zinc-blende ZnS (F$\bar{4}$3m, #216), +3% biaxial strain in (001), no Poisson relaxation by DFT (PBE) => theoretical energy band gap 1.90 eV [experiment: unstrained ZnS (zincblende, F-43m): band gap = 3.54 eV (300 K, direct)]
Li$_7$Sn$_2$ (Cmmm, #65), uniaxially strained by +0.5% along [010] by DFT (r2SCAN) => cell volume per atom 17.6 A^3/atom [experiment: unstrained Li7Sn2 (Cmmm): volume = 17.84 Å³/atom (diffraction)]
Cu$_2$CrMnO$_4$ (C2/c, #15) by DFT (r2SCAN) => max. atomic spin moment m$_s$ 4.360 μ_B
AgCoO$_2$ (R$\bar{3}$m, #166) by DFT (PBEsol) => ρ 7.961 g cm⁻³, mean NN distance 2.074 angstrom, lattice parameter along the a axis 2.801 angstrom [experiment: a = 2.873, c = 18.336 Å (3-layer polytype, powder)]
ordered W$_{0.75}$Mo$_{0.25}$SeTe$_{0.75}$S$_{0.25}$ (Pm, #6), shear strain of +1.12% between the [100] and [010] directions by DFT (LDA) (remark: doubtful) => effective mass of electrons 0.44 mₑ
rock-salt MgTe by CHGNet 0.3.0+D3(BJ) (machine-learned potential) => bulk modulus B$_0$ 62 GPa
LaInGa (P$\bar{6}$m2, #187), (10$\bar{1}$0) biaxial strain, ε = -0.75% by DFT (PBEsol) => theoretical energy band gap 0.00 eV
NbCl5 (P21/c) by DFT (LDA) => theoretical minimum vertical band gap 2.054 eV [experiment: NbCl5 (C2/m): band gap = 2.7 eV]
Hf$_5$ZrN$_6$ (P$\bar{6}$2m, #189), uniaxially strained by +1.5% along [0001] by r²SCAN+SOC => density of electronic states g(E) within roughly 0.4 eV on either side of the Fermi level 0.265 states/eV per atom
TiVO$_4$ (Cmmm, #65), (010) biaxial strain, ε = +1% by DFT (PBE) => density of electronic states g(E) within roughly 0.2 eV on either side of the Fermi level 0.499 states/eV per atom, spin polarization P close to the Fermi level 99.95 %, max. atomic spin moment m$_s$ 1.081 μ_B
MnFeCo2Ni4 (Pmm2), +1% uniaxial strain along [001] by DFT (PBEsol) => cell volume per atom 10.6 A^3/atom
CaFCl (F$\bar{4}$3m, #216) by DFT (LDA) => lowest optical phonon frequency at Γ (imaginary shown as negative) 134.3 cm⁻¹, average high-frequency dielectric constant 2.873, polarization-averaged long-wavelength refractive index 1.695, Δn (n$_e$ − n$_o$) 0.000 [experiment: CaFCl (rorisite, P4/nmm): refractive index = 1.668 (at 589 nm, in the basal plane)]